Pb₂RbPBr₂ (P-6m2) | PET-MAD-S 1.6 (machine-learned potential) (remark: without LO-TO splitting) | highest optical phonon frequency at Γ 224 cm-1
AgSrSF (P4/nmm) | DFT-PBEsol (remark: without LO-TO splitting) | highest optical phonon frequency at Γ 311 cm-1
CrIr3 (Pm-3m) | MACE-MPA-0 (machine-learned potential) (remark: without LO-TO splitting) | highest optical phonon frequency at Γ 183 cm-1
TiCrSr₂O₆ (Fm-3m) | SevenNet-0 (machine-learned potential) (remark: without LO-TO splitting) | highest optical phonon frequency at Γ 698 cm-1
indium metal (P6/mmm) | DFT-PBE (remark: without LO-TO splitting) | highest optical phonon frequency at Γ 90 cm-1
Na₆SbBi (P-6m2) | DFT-PBEsol (remark: without LO-TO splitting) | highest optical phonon frequency at Γ 197 cm-1
SnSiO₄ (Cmmm) | PET-OMAD-S (machine-learned potential) (remark: without LO-TO splitting) | highest optical phonon frequency at Γ 822 cm-1
Al4P3Bi (Amm2) | GFN1-xTB (tight binding) (remark: without LO-TO splitting) | highest optical phonon frequency at Γ 345 cm-1
SiO2 (P6222), +3% biaxial strain in the (10-10) plane | non-SCC DFTB (tight binding) (remark: without LO-TO splitting) | highest optical phonon frequency at Γ 1190 cm-1 [expt.: unstrained SiO2 (P42/mnm): highest zone-centre phonon = 966.2 cm⁻¹ (Raman)]
ZnMg₃O₄ (Pm-3m) | rigid-ion Morse (force field) (remark: without LO-TO splitting) | highest optical phonon frequency at Γ 654 cm-1
PtTaRu2 (Fm-3m) | DFT-PBEsol (remark: without LO-TO splitting) | highest optical phonon frequency at Γ 136 cm-1
Fe5Pd (P-3m1) | EAM (force field) (remark: without LO-TO splitting) | highest optical phonon frequency at Γ 252 cm-1
MnLi₂O₂ (P-3m1) | PBEsol+U (remark: without LO-TO splitting) | highest optical phonon frequency at Γ 572 cm-1
Pb₂SnO₆ (C2/m) | DFT-PBEsol (remark: without LO-TO splitting) | highest optical phonon frequency at Γ 611 cm-1
tetragonal hafnium(IV) oxide | DFT-PBE (remark: without LO-TO splitting) | highest optical phonon frequency at Γ 660 cm-1 [expt.: HfO2 (P21/c): highest zone-centre phonon = 773 cm⁻¹ (Raman scattering)]
HfNb2Si6 (C222) | PET-OMAD-S (machine-learned potential) (remark: without LO-TO splitting) | highest optical phonon frequency at Γ 372 cm-1
wurtzite MgO (P63mc) | PBEsol+U (remark: without LO-TO splitting) | highest optical phonon frequency at Γ 526 cm-1 [expt.: MgO (rocksalt, Fm-3m): highest zone-centre phonon = 401 cm⁻¹ (powder, IR absorption)]
MoW₂Si₆ (C222) | DFT-PBEsol (remark: without LO-TO splitting) | highest optical phonon frequency at Γ 423 cm-1
GaAuPAs (R3m) | PET-MAD-S 1.6 (machine-learned potential) (remark: without LO-TO splitting) | highest optical phonon frequency at Γ 341 cm-1
SrPbTiSnSe6 (F-43m) | MACE-MPA-0 (machine-learned potential) (remark: without LO-TO splitting) | highest optical phonon frequency at Γ 224 cm-1
Sn2Ge2SeTe3 (Cm) | PET-OMat-S (machine-learned potential) (remark: without LO-TO splitting) | highest optical phonon frequency at Γ 170 cm-1
AlGa₂As₃ (P3m1) | GFN1-xTB (tight binding) (remark: without LO-TO splitting) | highest optical phonon frequency at Γ 329 cm-1
In₅As₃Sb₂ (R3m) | MACE-MPA-0+D3(BJ) (machine-learned potential) (remark: without LO-TO splitting) | highest optical phonon frequency at Γ 213 cm-1
NbSiC₂ (P3m1) | PET-OMat-S (machine-learned potential) (remark: without LO-TO splitting) | highest optical phonon frequency at Γ 799 cm-1
Cd₂SSe (P-4m2), uniaxially strained by +2% along [100], zero transverse strain | PET-OMat-S (machine-learned potential) (remark: without LO-TO splitting) | highest optical phonon frequency at Γ 227 cm-1
copper monoiodide-V | DFT (LDA) (remark: without LO-TO splitting) | highest optical phonon frequency at Γ 182 cm-1 [expt.: CuI (F-43m): highest zone-centre phonon = 133 cm⁻¹ (single crystal, 80 K, Raman)]
boron subphosphide (R-3m), 3 GPa | AM05 (remark: without LO-TO splitting) | highest optical phonon frequency at Γ 1078 cm-1
Ca₈CdMgSe₁₀ (P3m1) | MACE-MPA-0 (machine-learned potential) (remark: without LO-TO splitting) | highest optical phonon frequency at Γ 234 cm-1
WNbO₅ (Pmmm) | PET-OMat-S (machine-learned potential) (remark: without LO-TO splitting) | highest optical phonon frequency at Γ 742 cm-1
Al₂Th (P6/mmm), ε_[0001] = +2.4%, uniaxial | DFT-r2SCAN (remark: without LO-TO splitting) | highest optical phonon frequency at Γ 405 cm-1
GaNbC2 (P3m1) | PET-OMAD-S (machine-learned potential) (remark: without LO-TO splitting) | highest optical phonon frequency at Γ 754 cm-1
Bi₂Mg₂Ba (P-3m1), ε_[0001] = -1.2%, uniaxial | PET-OMat-S (machine-learned potential) (remark: without LO-TO splitting) | highest optical phonon frequency at Γ 222 cm-1